Calculated properties

* LiNbO3-type TaLiO$_{3}$: vdW-DF3-opt2 energy of formation -2.90 eV per atom [lab value: formation enthalpy = -1419.2 kJ/mol (hexagonal, 298 K)]
* rynersonite (Ta$_{2}$CaO$_{6}$): DFT-PBEsol lattice constant a 11.074 Å, lattice constant b 7.492 Å, lattice constant c 5.336 Å [lab value: a = 11.068, b = 7.505, c = 5.378 Å (diffraction, on the paper's own axes)]
* rhombohedral InO$_{3}$H$_{3}$ (R-3, rhombohedral): BLYP lattice constant a 11.603 Å, lattice constant c 7.029 Å
* hexagonal GaInO$_{3}$: rev-vdW-DF2 lattice constant a 3.346 Å, lattice constant c 12.147 Å [lab value: a = 3.31, c = 12.039 Å (diffraction)]